Calculated properties

Crystal & Symmetry & Case & Method & Remark & Result & experimental value \\
\hline
tetragonal NbIr2Cu(1 0 0) surface & I4/mmm & film thickness 5.9 Å & GGA-PBEsol & - & E_vac − EF 4.80 eV & - \\
cubic TiAuZn2 & Fm-3m & neutral Zn vacancy, calculated in a cell of 32 atoms & GGA-PBEsol & - & mean density of states in a window of roughly ±0.4 eV centred on EF 0.744 states/eV per atom & - \\
MnFePdNi & P3m1 & (11-20) surface, 6.4 Å film & HSE & - & theoretical band-gap energy 0.00 eV & - \\
ZrSn2S2Se4 & C2/m & sheet, 1 layer & HSE06+D3 & - & mean NN distance 2.631 Å; vertical distance between the top and bottom atoms 3.218 Å; unit-cell edge length a 3.744 Å; unit-cell parameter b 19.57 Å & - \\
PdAu3 & Pmm2 & neutral Pd vacancy, 32-atom cell & r²SCAN & - & average nearest-neighbor outward relaxation at the defect site -0.030 Å; maximum displacement of a host atom from its unrelaxed position 0.044 Å & - \\
rhombohedral IrCo2NiGa4 & R-3m & - & HISS & - & theoretical band-gap energy 0.00 eV & - \\
LaNi2Si2 & P4/nmm & (100) surface, 6.1 Å film & r2SCAN+rVV10 & - & E_vac − EF 3.74 eV & - \\
monoclinic CaPb2SnS4 & P2/m & - & MACE-MPA-0 (machine-learned potential) & - & shear modulus (VRH average) 25.94 GPa; Young's modulus (Voigt–Reuss–Hill average) 66.87 GPa; Γ-point frequency of the computational cell's topmost phonon branch 237.1 cm^-1; Poisson's ratio (Hill) 0.289; polycrystalline longitudinal sound velocity 3.947 km s⁻¹; isotropic aggregate VS 2.150 km s⁻¹ & - \\
trigonal Co4Ni2Cu & P3m1 & - & optB88-vdW & doubtful: it includes the strain energy of another functional's geometry & heat of formation 0.02 eV/atom & - \\
hexagonal Nb4GeC2Sb & P-6m2 & Si-on-Ge substitution, on 1 of 4 sublattice sites & GGA-PBEsol & - & energy of substitution 0.00 eV & - \\
orthorhombic ZnGaNO(0 1 0) surface & Pmc21 & film thickness 16.7 Å & HSE & - & E_vac − E_CBM 4.06 eV & - \\
monoclinic CaMgAuAl(1 0 0) surface & C2/m & film thickness 10.3 Å & HSE & doubtful: it includes the strain energy of another functional's geometry & surface energy γ 0.68 J/m^2 & - \\
CaPtAl2 & R3m & - & r²SCAN & - & unit-cell edge length a 4.317 Å; cell length c 15.94 Å & - \\
Ca3V2O8 & C2/m & Zr substituting for V, 1 in 8 & r²SCAN & - & theoretical largest Eg near the Fermi energy 3.152 eV; theoretical E_gap (HOMO-LUMO) 0.619 eV & undoped Ca3V2O8 (R3c): optical gap = 3.55 eV (powder, UV-vis diffuse reflectance onset) \\
HfNi3Ge2 & P63/mmc & (10-10) surface, 7.0 Å film & r2SCAN+rVV10 & - & mean density of states in a window of roughly ±0.2 eV centred on EF 0.615 states/eV per atom & - \\
BeCd2ZnS4 & R3m & (11-20) surface, 5.8 Å film & vdW-DF2 & - & theoretical smallest direct gap 1.942 eV & - \\
Th3P4-type U3Sb4 & - & Ta-on-U substitution, on 1 of 12 sublattice sites & GGA-PBEsol & doubtful: the moment doesn't fit the electron count, so bands are partly filled on this k-mesh & net spin magnetization integrated over the cell 22.5 μ_B; maximum local spin moment 1.938 μ_B & - \\
trigonal Pb2SnSeTe2(11-20) surface & P3m1 & film thickness 4.4 Å & SCAN & doubtful: it includes the strain energy of another functional's geometry & surface energy γ 0.21 J/m^2 & - \\
BaCaPt2Ga2 & P-3m1 & (11-20) surface, 6.6 Å film & r²SCAN & doubtful & mean density of states in a window of roughly ±0.2 eV centred on EF 0.508 states/eV per atom & - \\
SnSi3 & P1 & - & MACE-MPA-0 (machine-learned potential) & - & mixing enthalpy (reference states: Si and Sn, both in space group P43212) 99.43 meV per atom & - \\
CaLaPt4Sn2 & P-6m2 & Sb substituting for Sn, 1 in 8 & optB88-vdW & doubtful: it includes the strain energy of another functional's geometry & energy of substitution 0.10 eV & - \\
monoclinic Ba2CaUO6 & P21/c & neutral Ba-on-U antisite, calculated in a cell of 40 atoms & HSE & - & theoretical largest Eg near the Fermi energy 1.419 eV; theoretical E_gap (HOMO-LUMO) 0.786 eV; net spin magnetization integrated over the cell 4 μ_B; maximum local spin moment 0.583 μ_B & - \\
trigonal Hf3ZrSe3Te5 & P3m1 & - & OFR2 & - & mean density of states in a window of roughly ±0.4 eV centred on EF 0.191 states/eV per atom & - \\
CdI2-type NiO2 & - & B-on-O substitution, on 1 of 18 sublattice sites & rev-vdW-DF2 & - & net spin magnetization integrated over the cell 1 μ_B; maximum local spin moment 0.318 μ_B & - \\
orthorhombic TaPt(0 0 1) surface & Pmma & film thickness 19.9 Å & rev-vdW-DF2 & doubtful: it includes the strain energy of another functional's geometry & surface energy γ 2.74 J/m^2 & - \\
orthorhombic Rh3CuAl4 & Pmmm & - & GGA-PBEsol & - & mean density of states in a window of roughly ±0.4 eV centred on EF 0.362 states/eV per atom & - \\
hexagonal RhB & P63/mmc & neutral B vacancy, calculated in a cell of 32 atoms & r²SCAN & - & average nearest-neighbor outward relaxation at the defect site -0.018 Å; maximum displacement of a host atom from its unrelaxed position 0.151 Å & - \\
monoclinic Ti2MoCo2IrSi3 & Pm & - & r²SCAN & - & theoretical band-gap energy 0.00 eV & - \\
tetragonal Mg4Au5Al(1 1 0) surface & P4/mmm & film thickness 9.2 Å & HSE & - & theoretical band-gap energy 0.00 eV & - \\
rhombohedral LaNiAl4Ge2(10-10) surface & R-3m & film thickness 5.9 Å & r2SCAN+rVV10 & - & mean density of states in a window of roughly ±0.2 eV centred on EF 0.470 states/eV per atom & - \\
orthorhombic CaSn2S4 & Ama2 & neutral S vacancy (3-fold site), 28-atom supercell, elemental reference states & PET-OMat-S+D3(BJ) (machine-learned potential) & - & formation energy 1.29 eV & - \\
TaIrZn2 & I-4m2 & (100) surface, 8.3 Å film & r²SCAN & - & surface energy γ 2.09 J/m^2 & - \\